First-principles data

With GGA-PBE, we obtain for La5CoGe3 (P63/mcm) an enthalpy of formation of -0.58 eV per atom.
With PET-MAD-S 1.6 (machine-learned potential), we obtain for divanadium hydride (C222) (-0.8% (100) biaxial strain) a strain energy per atom of 0.980 meV/atom and an avg. in-plane stress (+ = tension) of -1.952 GPa.
With PET-OMAD-S (machine-learned potential), we obtain for Au3Mg intermetallic (Pm-3m) a bulk elastic modulus of 129 GPa.
Calculations on CrInF5 (chromium indium fluoride) (Immm) with RPBE yield a theoretical band gap of 0.00 eV.
With DFT-LDA, we obtain for FeNiB2 (iron nickel boride) (Imma) (+4.5% (001) biaxial strain) an electronic density of states near the Fermi level (within about 0.2 eV) of 0.571 states/eV per atom, a spin polarization around the Fermi energy of -42.78 % and a maximum local spin moment of 0.727 Bohr magnetons.
Calculations on BaAg2In intermetallic (R-3m) with PET-OMat-S (machine-learned potential) yield a bulk elastic modulus of 38 GPa.
With PET-OMAD-S (machine-learned potential), we obtain for InGa3Al2N6 (indium gallium aluminum nitride) (P3m1) an average volume per atom of 11.7 Å³ per atom.
With SevenNet-l3i5 (machine-learned potential), we obtain for Cu4O8SiSn (F-43m) an enthalpy of formation of -1.06 eV per atom.
Calculations on HfPtSi (hafnium platinum silicide) (F-43m) (uniaxial strain ∥ [001]: +1%) with LAK yield an average volume per atom of 19.0 Å³ per atom. Measurements on unstrained HfPtSi (Pnma) find a volume of 15.91 Å³/atom (diffraction).
With DFT-LDA, we obtain for Mn3Co3Pt2 intermetallic (P4mm) (-1% (001) biaxial strain) (remark: not the ground state) an electronic density of states near the Fermi level (within about 0.2 eV) of 1.258 states/eV per atom, a spin polarization around the Fermi energy of -23.03 % and a maximum local spin moment of 3.305 Bohr magnetons.
With PET-MAD-S 1.6 (machine-learned potential), we obtain for cubic aluminum antimonide (uniaxial strain ∥ [110]: +0.8%) a strain energy per atom of 0.430 meV/atom and a uniaxial stress σ (positive in tension) of 0.574 GPa.
Calculations on In3GaAs4 (indium gallium arsenide) (R3m) (+3.6% axial strain along [0001] at fixed cross-section) with PET-OMAD-S (machine-learned potential) yield a strain energy per atom of 10.94 meV/atom and a uniaxial stress σ (positive in tension) of 3.531 GPa.
With rev-vdW-DF2, we obtain for BiGaGe2Te5 (R3m) a lattice parameter along the a axis of 4.190 angstrom, a c lattice constant of 52.28 angstrom, a crystal density of 6.656 g/cm^3 and an average nearest-neighbor distance of 2.912 angstrom.
With GGA-PBE, we obtain for CaMg2Sb2 (calcium magnesium antimonide) (P-3m1) (+2.4% axial strain along [1-100] at fixed cross-section) an average nearest-neighbor distance of 2.970 angstrom, a minimum first-shell distance around Sb of 2.889 angstrom and a distance from antimony to the furthest atom in its first coordination sphere of 3.338 angstrom.
Calculations on MnRu11C4 (manganese ruthenium carbide) (Amm2) with GGA-PBE yield a total magnetic moment per atom of 0.15 μB per atom.
With revTPSS, we obtain for wurtzite germanium carbide (starting from the wurtzite structure) (remark: doubtful: it includes the strain energy of another functional's geometry) an energy relative to the P3m1 phase of 1.85 meV/atom.
Calculations on BBaF2O3Sc (P-62c) with r²SCAN yield a theoretical direct band gap of 5.859 eV.
With rev-vdW-DF2, we obtain for GeSc2Te4 (R3m) a theoretical band gap of 0.00 eV.
With GGA-PBEsol, we obtain for InGa2AlO6 (indium gallium aluminum oxide) (R3) (uniaxial strain ∥ [11-20]: -3%) (remark: doubtful) a harmonic mean of the directional hole effective masses of 1.469 m₀.
Calculations on fcc palladium (uniaxial strain ∥ [111]: +0.5%) with DFT-LDA yield an electronic density of states near the Fermi level (within about 0.2 eV) of 2.148 states/eV per atom and a mean Fermi velocity ⟨v_F⟩ of 2.972 10⁵ m/s.
With r²SCAN, we obtain for HfSi4C5 (P3m1) (on the lattice of GeSi4C5) a theoretical direct band gap of 1.317 eV.
With SevenNet-0 (machine-learned potential), we obtain for Na4AuCuP2 (sodium gold copper phosphide) (C2/m) (-1.5% (100) biaxial strain) an average volume per atom of 20.5 Å³ per atom.
With GW (G₀W₀@PBE), we obtain for Li5NbO5 (lithium niobium oxide) (C2/m) a theoretical band gap of 5.09 eV.
With GGA-PBEsol, we obtain for HfZr2NbO8 (hafnium zirconium niobium oxide) (R-3m) (pressure: 7.5 GPa) an average volume per atom of 10.3 Å³ per atom.